crystal; symmetry; case; theory; remark; result; experimental value
Sn2H2Cl4; No. 14; -; rVV10; -; mean electron effective mass 1.38 electron masses; -
MgGe2Sn2O5; No. 8; at the lattice parameters of MgCd2Sn2O5; HISS; doubtful: a control may not isolate what it is meant to, or may not be quite as described; calculated band gap 2.36 eV; -
Sb4SSe3Te2; R3m; -1% biaxial strain in the (0001) plane; rev-vdW-DF2; -; volume 28.0 Å³ per atom; -
Pb6SSe4Te; No. 156; -; HSE06; doubtful: it includes the strain energy of another functional's geometry; formation energy -0.57 eV per atom; -
PtAgRu6; P4/mmm; on the lattice of PtAgCu6; r²SCAN; -; density of states within about 0.2 eV of the Fermi level 1.062 states/eV per atom; -
chromium disulfide; No. 42; at the lattice parameters of VS2; r2SCAN-L; -; median energy of the optical transitions 1.983 eV; -
wurtzite GaP; P63mc; +4.5% shear strain between [1-100] and [0001]; GGA-PBEsol; doubtful; mean electron effective mass 0.29 electron masses; unstrained GaP (zincblende, F-43m): electron mass 0.35 m_e
Bi5As4Se; Immm; -; GGA-PBEsol; -; density of states within about 0.2 eV of the Fermi level 0.379 states/eV per atom; -
NaUO4; No. 166; +3.6% (0001) biaxial strain; HSE06; -; calculated band gap 0.00 eV; -
Pb2ScBiO6; No. 148; ε = +1.5% along [0001], all other strain components zero; SevenNet-l3i5+D3(BJ) (machine-learned potential); -; "energy relative to the unstrained cell 1.581 meV/atom; uniaxial stress, positive in tension 2.301 GPa"; -
ordered CdBe2Se1.5Te1.5; No. 156; -; GGA-PBEsol; -; "elastic constant C13 34.55 GPa; elastic constant C33 128.6 GPa; elastic constant C44 23.60 GPa; Poisson's ratio (Hill average) 0.291; longitudinal speed of sound in a polycrystal 4.218 km/s; transverse speed of sound in a polycrystal 2.288 km/s"; -
Hg4Zn2Se5Te; No. 156; -; Stillinger-Weber (force field); -; "elastic constant C44 18.06 GPa; Poisson's ratio (Hill average) 0.338; longitudinal speed of sound in a polycrystal 3.324 km/s; transverse speed of sound in a polycrystal 1.643 km/s; elastic Debye temperature 183.1 K"; -
CoTi2VO6; No. 146; -; PBE+U; -; formation energy -2.81 eV per atom; -
BaZrPbO5; No. 15; (100)-plane biaxial strain: +1%, cell clamped out of plane; HSE06; -; calculated band gap 2.67 eV; -
C6H14Cl4CoP2; No. 14; -; rVV10; -; formation energy -0.35 eV per atom; -
CS2; P42/mnm; at 2 GPa; GW (G0W0@r2SCAN); -; calculated smallest direct gap 4.908 eV; -
Sb3Se4; No. 166; uniaxial strain ε = -2.4% along [11-20]; HSE06+D3(BJ); -; calculated band gap 0.00 eV; -
Cd2Zn4S5Te; P3; -; GGA-PBEsol; -; calculated smallest direct gap 1.511 eV; -
CaMgSb; No. 139; -; GGA-PBEsol; -; density of states within about 0.2 eV of the Fermi level 0.256 states/eV per atom; -
ordered MgSnS0.5Te1.5; No. 99; -; HSE06; -; "onset of strong absorption (10 per μm) 1.119 eV; reflectance at 589 nm 37.58 %; refractive index at 589 nm 3.396; refractive index at 193 nm 1.488; extinction coefficient at 193 nm 2.163"; -
Sr2RhCoSi2; No. 115; -; vdW-DF3-opt2; -; density of states within about 0.2 eV of the Fermi level 0.536 states/eV per atom; -
ZrSc2Pt3In3; No. 38; -; r2SCAN+D3(BJ); -; formation energy -1.02 eV per atom; -
L12 Pt3Ag; Pm-3m; +2.25% uniaxial strain along [111]; HSE06; -; density of states within about 0.2 eV of the Fermi level 0.550 states/eV per atom; -
FeB; Pnma; spins parallel; LDA; -; volume 7.6 Å³ per atom; FeB (Pnma): volume 8.23 Å³/atom (300 K, diffraction)